1. Hf₂NiAl [No. 25]: HISS calculated VBM–CBM gap 0.0 eV
2. TeAsI [No. 186]: r2SCAN meta-GGA hole effective mass (harmonic mean over directions) 0.663 m0
3. beta-SrHN: GGA-PBEsol (remark: without LO-TO splitting) highest Γ-point phonon frequency 3215 cm⁻¹
4. Cu₂Zn₃ [No. 166]: r²SCAN+SOC calculated VBM–CBM gap 0.0 eV
5. InAl₃P₂Sb₂ [No. 8], lattice parameters set to GaAl₃P₂Sb₂ values: GGA-PBEsol (remark: without LO-TO splitting) highest Γ-point phonon frequency 456 cm⁻¹
6. Ti₃Cu₄ [No. 139], under uniaxial strain of -0.5% in the [001] direction: EAM (force field) (remark: doubtful: it relaxed to a cell whose proportions differ from the given one's by over 8%) average volume per atom 14 A^3/atom [experiment: unstrained Ti3Cu4 (I4/mmm): volume = 13.86 Å³/atom (diffraction)]
7. TiHfCN [No. 25]: MACE-MPA-0 (machine-learned potential) bulk modulus K 231 GPa
8. Li₂MgGa [No. 225]: GGA-PBEsol calculated VBM–CBM gap 0.0 eV
9. ZrS₃ [No. 11], under uniaxial strain of +2.25% in the [100] direction: rev-vdW-DF2 frequency of the lowest Γ-point optical mode (negative values denote imaginary frequencies) 77.71 cm⁻¹
10. NaAlS2 [P-3m1]: GGA-PBEsol heat of formation -1.2 eV atom⁻¹
11. BaNiSn3 [I4mm], +2% biaxial strain in the (001) plane: r2SCAN meta-GGA (remark: without LO-TO splitting) highest Γ-point phonon frequency 188 cm⁻¹
12. Ag₂CdGeS₄ [No. 82]: GGA-PBEsol (remark: without LO-TO splitting) highest Γ-point phonon frequency 357 cm⁻¹
13. MgCd₂S₂Te [No. 156], at p = 1.5 GPa: r2SCAN meta-GGA average volume per atom 27 A^3/atom
14. B7N5P2 [I-4m2]: GFN1-xTB (tight binding) average volume per atom 8 A^3/atom
15. NbRuRhPt [No. 47]: r2SCAN meta-GGA average volume per atom 15 A^3/atom
16. Al₂BN₂P [No. 44]: GGA-PBEsol calculated minimum direct band gap 1.258 eV